Calculations on Cu2GeTe3 (Imm2) with r2SCAN+rVV10 yield a G-modulus of 25 GPa and an E-modulus of 66 GPa. With r2SCAN meta-GGA, we obtain for Bi6WO12 (R-3) a G-modulus of 28 GPa and an E-modulus of 74 GPa. With HSE06 with spin-orbit coupling where it matters, at 300 K, we obtain for In2TeS4 (C2/m) (carriers: both) a HSE06 electron DOS mass of 0.28 m_0 and a hole density-of-states effective mass (HSE06) of 2.25 m_0. When Cu2MgSiS4 (Pmn21) is measured, the band gap is 3.2 eV (powder, UV/Vis/NIR diffuse reflectance). With DD-r2SCANH with spin-orbit coupling, we obtain for Cu2MgSiS4 (Pmn21) a computed band-gap energy of 3.48 eV.